First-principles data

| Crystal | Symmetry | Case | measured | Method | Remark | Result |
|---|---|---|---|---|---|---|
| GeSi2 | P-3m1 | (11-20) surface, 5.8 Å film, hydrogen-capped | - | HSE06@PBE | - | calculated smallest direct gap 2.114 eV |
| S | P3₁21 | substitutional bromine (Br_S), sublattice concentration 1/27 | undoped S (Fddd): band gap 2.5 eV | AM05 | - | calculated largest gap near EF 1.256 eV; calculated HOMO-LUMO gap 0.169 eV |
| Hf2ZrSnO8 | Pmmm | - | - | r2SCAN+rVV10 | - | calculated band gap 3.06 eV |
| Li₄Mg₄As₃P | P4̄3m | - | - | DFT (PBEsol) | - | average electron effective mass 0.29 m_0 |
| B₄N₃P | R3̄m | 2D sheet, 5-layer stack | - | DFT (LDA) | - | cleavage energy 0.19 J m⁻² |
| CuZn2InSe4 | I-42m | neutral In vacancy, 32-atom cell | - | DFT (PBEsol) | - | average outward displacement of the defect's nearest neighbors -0.205 Å; greatest distance moved by any host atom 0.208 Å |
| CdSnSb₂ | R3m | (112̄0) surface, film thickness 6.9 Å | - | DFT (PBEsol) | - | mean density of states in a window of roughly ±0.2 eV centred on EF 0.552 states/eV per atom |
| Ga2ScN3 | P63mc | neutral F interstitial, 48-atom cell, from the pure elements | - | DFT (LDA) | doubtful: it includes the strain energy of another functional's geometry | ΔEf -1.83 eV |
| Hf₄ZrCN₄ | Imm2 | - | - | PET-MAD-S 1.6 (machine-learned potential) | - | average volume per atom 11.9 Å³/atom |
| BaGe₃ | P6₃/mmc | (101̄1) surface, film thickness 3.8 Å | - | DFT (PBE) | - | ionisation energy 3.66 eV |
| tetragonal SiS2 | I-42d | - | volume 21.34 Å³/atom (diffraction) | DFT (PBEsol) | - | average volume per atom 21.7 Å³/atom |
| SnGe2N4 | Imma | neutral Ge vacancy (6-fold site), 28-atom cell | - | DFT (PBE) | - | average outward displacement of the defect's nearest neighbors 0.199 Å; greatest distance moved by any host atom 0.286 Å |
| Hg₄ZnS₅ | R3m | (112̄0) surface, film thickness 4.2 Å | - | HSE06+D4 | - | ionisation energy 6.29 eV |
| hexagonal Li₃P | P6₃/mmc | - | - | SevenNet-l3i5+D3(BJ) (machine-learned potential) | - | formation energy -0.77 eV/atom |
| Hf₂TiN₃ | Immm | - | - | CHGNet 0.3.0 (machine-learned potential) | - | average volume per atom 11.1 Å³/atom |
| Li₂CN₂ | I4/mmm | (100) surface, film thickness 3.7 Å | - | DFT (PBE) | - | ionisation energy 4.95 eV |
| Cu₃SSe₂ | Cmcm | - | - | DFT (PBE) | - | lattice parameter along the a axis 3.857 Å; lattice parameter b 6.926 Å; unit cell dimension c 17.09 Å |
| PtNiGeSi | - | (110) film, about 7 Å thick ({110} on the underlying tetragonal axes), with V for the outermost Ge | - | DFT (PBEsol) | - | mean density of states in a window of roughly ±0.2 eV centred on EF 0.834 states/eV per atom; electron spin polarization in an energy window around EF 27.00 %; maximum spin magnetic moment on a single atom 0.964 μB |
| chalcopyrite ZnGeP₂ | - | neutral vacant zinc site (Va_Zn), supercell size: 40 atoms | - | BLYP | doubtful | total spin moment per cell 0.201 μB; maximum spin magnetic moment on a single atom 0.029 μB |
| SnGe2W3O15 | Cm | - | - | SevenNet-l3i5 (machine-learned potential) | - | ΘD (elastic) 448.2 K |
| beta-quartz GeO₂ | - | - | GeO2 (phase not stated): formation enthalpy -580 kJ/mol (298 K) | DFT (r2SCAN) | - | formation energy -1.68 eV/atom |
| RuIr | P3̄m1 | (101̄1) surface, film thickness 9.1 Å | - | DFT (r2SCAN) | doubtful: it includes the strain energy of another functional's geometry | γ_surf 3.49 J m⁻² |
| Bi3SbSe3Te3 | Pm | sheet, 2 layers | - | PBEsol+D3(BJ) | - | electron affinity (EA) 4.81 eV |
| BiSi₁₅ | P1 | pair in the middle configuration | - | DFT (LDA) | doubtful: the reference from which the result counts may be unsound | pair interaction energy E_int (negative values indicate attraction) 0.363 eV |
| SnSiO₄ | P2 | - | - | rigid-ion Morse (force field) | - | average volume per atom 16.0 Å³/atom |
| Os₂Si₃ | Pbcn | - | band gap 2.3 eV (orthorhombic) | DFT (PBEsol) | - | calculated largest gap near EF 0.839 eV; calculated HOMO-LUMO gap 0.839 eV |
| In4PAs3 | Amm2 | neutral As-on-In antisite (next to 2 As and 2 P), 32-atom cell, from the pure elements | - | DFT (PBE) | - | ΔEf 1.63 eV |
| NiSn | Pnma | - | - | DFT (PBEsol) | - | lattice parameter along the a axis 5.898 Å; lattice parameter b 3.795 Å; unit cell dimension c 5.786 Å; mass density 9.100 g/cm^3; average nearest-neighbor distance ⟨dNN⟩ 2.523 Å; separation of the closest pair of atoms 2.523 Å |
| GeSi₅N₈ | Pm | neutral vacant silicon site (Va_Si) (site 2 of 5), supercell size: 28 atoms | - | DFT (PBE) | - | total spin moment per cell 4 μB |
| cubic antiperovskite Ca₃SnO | - | - | - | DFT (PBEsol) | doubtful | VRH shear modulus G 48.32 GPa; Young's modulus (Voigt–Reuss–Hill average) 114.3 GPa; elastic stiffness coefficient c11 114.8 GPa; elastic stiffness coefficient c12 32.76 GPa; elastic stiffness coefficient c44 53.92 GPa; Voigt-Reuss-Hill Poisson ratio ν_VRH 0.183 |
| AuCuSn₂ | P6̄m2 | (112̄0) surface, film thickness 8.5 Å | - | DFT (r2SCAN) | - | vacuum work function 4.54 eV |
| Bi₂AlGaO₆ | R3 | - | - | SevenNet-l3i5+D3(BJ) (machine-learned potential) | - | formation energy -1.90 eV/atom |